With HSE12s, we obtain for ZrSSe [P3m1, trigonal] (+2% isotropic strain within the (0001) plane) a calculated band gap of 1.5 eV. Experiment gives unstrained ZrSSe (alloy, P-3m1) a band gap of 1.32 eV (optical absorption).

With B1WC, we obtain for AuGeAs [C2, monoclinic] a calculated band gap of 0.6 eV.

With HSE06 hybrid DFT, we obtain for TiTaC2 [Pmmn, orthorhombic] a calculated band gap of 0.0 eV.

With PBEsol+D3(BJ), we obtain for copper aluminum disulfide [P6_3/mmc, hexagonal] a calculated band gap of 1.2 eV. Experiment gives CuAlS2 (I-42d) a band gap of 3.4 eV.